Within DFT (r2SCAN), CdCoVO₄ in #74 is found to have a calculated E_gap of 0.8 eV. Within hybrid DFT (HSE06), B₄Se₅S in #11 is found to have a calculated E_gap of 2.5 eV. Within DFT (PBE), Mg₄Cr₃O₁₃ in #121 is found to have a calculated E_gap of 2.5 eV. Within DFT (PBE), β-dysprosium dihydride (remark: 4f levels left out) is found to have a calculated E_gap of 0.0 eV. Cs₂CdO₂ in #60 was studied in hybrid DFT (HSE06), where its calculated E_gap equals 3.0 eV. NaBe₂(BO₃)Cl₂ in #155 was studied in hybrid DFT (HSE06), where its calculated E_gap equals 7.0 eV. Sr₂NiRuO₆ in #127 was studied in DFT (r2SCAN), where its calculated E_gap equals 0.0 eV. CrN₂ (chromium dinitride) in #227 was studied in DFT (r2SCAN), where its calculated E_gap equals 0.0 eV. Within hybrid DFT (HSE06), Hf(AsO₄)Cl in #15 is found to have a calculated E_gap of 5.9 eV. TbCd₃ in #194 was studied in DFT (r2SCAN) (remark: 4f levels left out), where its calculated E_gap equals 0.0 eV. InAlTeO₆ in #149 was studied in DFT (r2SCAN), where its calculated E_gap equals 2.7 eV. Within hybrid DFT (HSE06), BaMg₂P₂ in #139 is found to have a calculated E_gap of 1.3 eV. Ti₂NbCu in #123 was studied in DFT (PBE), where its calculated E_gap equals 0.0 eV. Sr₂SeS in #166 was studied in HSEsol, where its calculated E_gap equals 3.0 eV. Within hybrid DFT (HSE06), Mn₂SnS₄ in #65 is found to have a calculated E_gap of 1.4 eV. Within hybrid DFT (HSE06), Ra₂AlSeBr₅ in #9 is found to have a calculated E_gap of 3.6 eV. Within r2SCAN+U, U₃O₈ (triuranium octoxide) in #40 is found to have a calculated E_gap of 1.5 eV. In the lab, U3O8 (Amm2) shows a band gap of 1.89 eV (film, UV-vis spectroscopy). ZnCo₄O₅ in #115 was studied in r2SCAN+U, where its calculated E_gap equals 1.2 eV. Within DD-r2SCANH with spin-orbit coupling, K₂Na₄Te₃ in #139 is found to have a calculated E_gap of 3.5 eV. Lu2Hf3O9 in Cm was studied in DFT (r2SCAN), where its calculated E_gap equals 4.2 eV. Within hybrid DFT (HSE06), MnGaAsTe in #115 is found to have a calculated E_gap of 0.0 eV. Within hybrid DFT (HSE06), LiCaVO₄ in #9 is found to have a calculated E_gap of 5.4 eV. W5Si3 in I4/mcm was studied in DFT (PBE), where its calculated E_gap equals 0.0 eV. In experiments on it, the band gap is 0 eV (a metal, no gap). Within DFT (PBE), YNi in #194 is found to have a calculated E_gap of 0.0 eV. Within DFT (PBE), NbMoB₂ in #38 is found to have a calculated E_gap of 0.0 eV. OsPS in P21/c was studied in hybrid DFT (HSE06), where its calculated E_gap equals 2.3 eV. RbK3Pt2C4 in P-3m1 was studied in r2SCAN+rVV10, where its calculated E_gap equals 1.0 eV. Within hybrid DFT (HSE06), NaAuS in #63 is found to have a calculated E_gap of 3.0 eV. Within DFT (r2SCAN), Th2Co15Al2 in R-3m is found to have a calculated E_gap of 0.0 eV. Within evGW0, Na₇NbSiSe₈ in #1 is found to have a calculated E_gap of 3.6 eV. LiMnGeF7 in Pnn2 was studied in hybrid DFT (HSE06), where its calculated E_gap equals 5.0 eV. TbNiGe₃ in #65 was studied in DFT (r2SCAN) (remark: 4f levels left out), where its calculated E_gap equals 0.0 eV.